First-principles data

crystal & space group & system & measured & method & remark & result \\
\hline
ordered CdS$_{0.6}$Se$_{0.4}$ & #119 & - & - & Stillinger-Weber (force field) & - & volume 25.9 Å³ per atom \\
CaCu5-type Co$_5$La & - & -1.5% uniaxial strain along [1-100] & - & PET-OMat-S (machine-learned potential) & - & energy relative to the unstrained cell 0.676 meV/atom; uniaxial stress, positive in tension -1.100 GPa \\
Li2TaNbO6 & R-3 & at 4 GPa & - & SevenNet-0 (machine-learned potential) & - & volume 10.7 Å³ per atom \\
GaN & - & +0.8% biaxial strain in the (10-10) plane & unstrained GaN (P63mc): highest zone-centre phonon 692 cm⁻¹ (300 K, inelastic x-ray scattering) & PET-OMAD-S+D3(BJ) (machine-learned potential) & without LO-TO splitting & highest zone-center phonon 676 cm⁻¹ \\
InGaAl2Sb4 & Cm & - & - & PBE & - & formation energy -0.15 eV per atom \\
N$_2$SiZn & #187 & - & - & rev-vdW-DF2 & - & density of states within about 0.2 eV of the Fermi level 0.285 states/eV per atom; mean Fermi velocity 4.826 10⁵ m/s \\
matlockite (ClFPb) & #129 & at 1 GPa & ClFPb (P4/nmm) at ambient pressure: melting point 874 K & r2SCAN & - & melting point 933.6 K \\
Al$_3$B$_3$N$_5$P & #156 & - & - & rev-vdW-DF2 & - & density of states within about 0.4 eV of the Fermi level 0.066 states/eV per atom \\
La3YO6 & P3m1 & - & - & AM05 & doubtful & electron effective mass 1.57 electron masses \\
Ni3Ag3Sn2 & Pm & -1.6% uniaxial strain along [100] & - & PBEsol & - & longest distance from Ni to its first shell of neighbours 2.940 Å; mean transverse strain 0.564 % \\
SnSi4Ge5 & R3m & - & - & MACE-MPA-0 (machine-learned potential) & - & bulk modulus 69 GPa \\
tetragonal BaO$_3$Ti & - & -3% biaxial strain in the (100) plane & unstrained BaO3Ti (tetragonal, P4mm): smallest direct gap 3.05 eV (single crystal, 298 K, from k^2 extrapolation, optical absorption edge) & LDA & doubtful & computed smallest direct gap 1.809 eV \\